DFT results

[DFT-PBEsol] CaAl2Se4 in I422, (100) surface, 3.7 Å film: IP = 5.97 eV
[PET-OMAD-S (machine-learned potential)] (0 1 0)-oriented orthorhombic tantalum titanium carbide Ta2Ti3C5 surface in No. 71, 8.7 Å film: surface energy per unit area = 1.90 J/m2
[MS1] MnNi3Se4 in P-43m: DOS within ~0.4 eV of EF = 0.630 states/eV per atom
[HSEsol] tetragonal CaIr2Zn4 intermetallic in No. 139, (1 0 1) surface plane, 8.2 Å film: E_vac − EF = 4.76 eV
[DFT-r2SCAN] Ti5Al2C3 MAX phase: lattice constant a = 3.064 Å, unit-cell parameter c = 48.52 Å; vs lab value: a = 3.064, c = 48.23 Å (powder, X-ray diffraction)
[rVV10] orthorhombic molybdenum triselenide in No. 63: bulk modulus B0 = 35 GPa
[MACE-MPA-0 (machine-learned potential)] orthorhombic Al1 Co1 Ga2 Ir2 Ti3 in No. 38: cell volume per atom = 14.7 Å³ per atom
[DFT-PBEsol] (10-10)-oriented trigonal ordered TaW4.5Mo0.5 surface in No. 164, 11.6 Å film: DOS within ~0.2 eV of EF = 0.607 states/eV per atom
[BLYP] Cd2 H2 O3, neutral vacant hydrogen site in a sheet, 28-atom cell, from the pure elements (remark: doubtful: it includes the strain energy of another functional's geometry): ΔEf = 2.42 eV
[PET-OMat-S (machine-learned potential)] tetragonal CaAg4Zn2 intermetallic in No. 139: ΔEf = -0.20 eV/atom
[mBJ] rhombohedral ordered Ge1.5Si1.5N4 in No. 146, bismuth replacing germanium, 1 in 6: total spin moment per cell = 1 μB, largest local spin magnetic moment μ_spin = 0.265 μB
[DFT-r2SCAN] Ca5Ag in C2/m: lattice constant a = 13.24 Å, b = 3.831 Å, unit-cell parameter c = 9.523 Å, mass density = 2.296 g/cc, mean nearest-neighbour distance = 3.311 Å, β angle of the conventional unit cell = 112.6 degrees